First-principles data

zinc aluminum selenide [No. 121] / HSE06 hybrid DFT / cell volume per atom 24.1 Å³/atom [measured: ZnAl2Se4 (I-4): volume = 23.58 Å³/atom (diffraction)]
TiZr2Sc6Mg6 [No. 69] / r2SCAN meta-GGA / cell volume per atom 23.0 Å³/atom
Ni2MnPt6Fe3 [No. 12] / DFT (PBEsol) (remark: not the ground state) / cell volume per atom 13.4 Å³/atom
AgPd3Hf2 [No. 99] / r2SCAN meta-GGA / cell volume per atom 17.2 Å³/atom
MgSrO2 [No. 152] / WC / cell volume per atom 15.4 Å³/atom
NiLu [No. 62] / r2SCAN meta-GGA / cell volume per atom 18.4 Å³/atom
tolovkite (IrSbS) [No. 198] / r2SCAN meta-GGA / cell volume per atom 18.7 Å³/atom [measured: IrSbS (Pca21): volume = 18.23 Å³/atom (diffraction)]
Pt2BaAs [No. 122] / PET-OMAD-S (machine-learned potential) / cell volume per atom 27.3 Å³/atom